Calculated properties

| Formula | Space group | System | Method | Remark | Result | experimental value |
|---|---|---|---|---|---|---|
| orthorhombic Ta2CrN3 (tantalum chromium nitride) | Immm, #71 | - | r2SCAN+rVV10 | - | density of states N(E) averaged over approximately EF ± 0.2 eV 0.419 states/eV per atom; spin polarization near the Fermi level 34.83 %; highest spin moment of any atom 2.932 Bohr magnetons | - |
| hexagonal In2CdGeO6 | P-6m2, #187 | pressure: 8 GPa | PBE | - | density of states N(E) averaged over approximately EF ± 0.2 eV 0.087 states/eV per atom | - |
| CuTe (copper telluride) | - | 2D sheet | PBE | doubtful | density of states N(E) averaged over approximately EF ± 0.2 eV 0.318 states/eV per atom | - |
| purple plague (AuAl2) | Fm-3m, #225 | - | PBEsol | - | average volume per atom 18.1 Å³/atom | volume 18.00 Å³/atom (diffraction) |
| rhombohedral BiSbSTe2 | R3m, #160 | - | PBE+D3(BJ) | - | lattice parameter along the a axis 4.188 Å; unit-cell edge length c 29.09 Å; density 6.968 g cm⁻³; average nearest-neighbor distance 2.961 Å | - |
| zinc-blende BP | F-43m, #216 | (001) in-plane biaxial strain of +3% | LDA | - | average volume per atom 11.8 Å³/atom | unstrained BP (F-43m): volume 11.68 Å³/atom (diffraction) |
| trigonal Al2AsSb | P3m1, #156 | - | MS2 | - | effective mass of electrons 0.15 mₑ | - |
| hexagonal NbSi2 | - | (0001) in-plane biaxial strain of -2.4% | r2SCAN | - | average volume per atom 14.0 Å³/atom | unstrained NbSi2 (P6222): volume 14.60 Å³/atom (diffraction) |